Simulation summary

BN (P-6m2) (+1% uniaxial strain along [1-100]) was studied in GFN1-xTB (tight binding), where its calculated VBM–CBM gap equals 3.94 eV. Experiment gives unstrained BN (P-6m2) an optical gap of 6.04 eV (deep-UV cryogenic micro-photoluminescence of the exciton).